Simulation summary

| Formula | Symmetry | System | Theory | Remark | Result | experiment |
|---|---|---|---|---|---|---|
| O$_{8}$SeTe$_{3}$ | Pm, #6 | - | rVV10 | - | volume per atom 15.6 Å^3/atom | O8SeTe3 (P-1): volume 14.64 Å³/atom (diffraction) |
| AgNaSe$_{4}$Y$_{2}$ | P2/m, #10 | at 1 GPa | PBEsol | - | average high-frequency dielectric constant 7.950; direction-averaged n(0) 2.820 | - |
| MgNa$_{2}$Se$_{4}$Zr | P2/m, #10 | +1% biaxial strain in the (010) plane | PBEsol | - | strain energy per atom 1.221 meV/atom; mean in-plane stress (negative in compression) 0.849 GPa | - |
| In5P2AsSb2 | R3m | - | HSE06 | - | volume per atom 29.8 Å^3/atom | - |
| sodium manganese dioxide | P2/c, #13 | - | HSE06 | doubtful: it includes the strain energy of another functional's geometry | formation energy -1.90 eV per atom | - |
| RuPt | P4/mmm | +6.75% shear strain between [100] and [001] | GAM | - | density of states within about 0.2 eV of the Fermi energy 1.616 states/eV per atom; average v$_{F}$ 4.088 10⁵ m/s; strain energy per atom 44.67 meV/atom; shear stress τ 14.28 GPa | - |
| C$_{2}$NO$_{3}$Y$_{6}$ | C2/m, #12 | at 4 GPa | SevenNet-0 (machine-learned potential) | without LO-TO splitting | highest-frequency Γ mode without LO–TO splitting 489 cm-1 | - |
| Hg3S2Se | P31m | - | r2SCAN | - | volume per atom 27.2 Å^3/atom | - |